DFT results

Task: estimate the r²SCAN+U result for Li3Mn2O5 (P-1).
Answer: largest atom-resolved magnetic moment 3.36 Bohr magnetons, J_s 0.95 T and E(lowest non-FM order) − E(FM) 2 meV per magnetic atom

Q: What does r²SCAN+rVV10 give for NaIO3 (Pnma)?
A: The magnetization M is 0.00 μB per atom.

Q: What does DFT (r2SCAN) give for HfSTm (Pnma) (remark: 4f moments left out; the magnetic order is undecided)?
A: The largest atom-resolved magnetic moment is 0.06 Bohr magnetons, the J_s is 0.05 T, the magnitude of the spin polarization at the Fermi level is 44 % and the E(lowest non-FM order) − E(FM) is 2 meV per magnetic atom.

Q: What does r²SCAN+rVV10 give for NiRe2O8 (C2/m)?
A: The V/N is 14.2 Å³/atom.

Q: What does r²SCAN+rVV10 give for PbS4SnTl2 (P21212)?
A: The formation enthalpy is -0.53 eV/atom.

Task: estimate the r²SCAN+rVV10 result for BrIMn (P3m1).
Answer: formation enthalpy -1.00 eV/atom

Task: estimate the DFT (r2SCAN) result for Fe5O9Tl3 (P-1).
Answer: largest atom-resolved magnetic moment 3.86 Bohr magnetons, J_s 0.00 T and E(lowest non-FM order) − E(FM) -294 meV per magnetic atom

Q: What does r²SCAN+rVV10 give for BeFH (P21/c)?
A: The formation enthalpy is -1.74 eV/atom.

Q: What does a Pourbaix diagram (r²SCAN+U, with tabulated energies of ions and oxides) give for Fe4O11Sr4 (C2/m) (pH: 7)?
A: The Pourbaix decomposition energy at pH 7 and 1.23 V is 0.31 eV/atom, the fraction of atoms, not counting oxygen and hydrogen, that pass into solution or the gas phase at pH 7 and a potential of 1.23 V is 50 % and the volume ratio of oxygen-containing solid products to the parent phase at pH 7 and 1.23 V is 0.4.

Q: What does hybrid DFT (HSE06) give for Tl2Lu2CdTe5 (P3m1)?
A: The computed energy gap is 1.37 eV.

Q: What does r²SCAN+rVV10 give for Na2HgO2 (I4/mmm)?
A: The ρ is 6.19 g/cc, the ΔE vs. competing phases is -146 meV atom⁻¹ and the atomization energy per atom is 2.97 eV/atom.

Q: What does DFT (r2SCAN) give for TlAuF4 (P4/mbm)?
A: The ρ is 7.18 g/cc, the ΔE vs. competing phases is 42 meV atom⁻¹ and the atomization energy per atom is 3.06 eV/atom.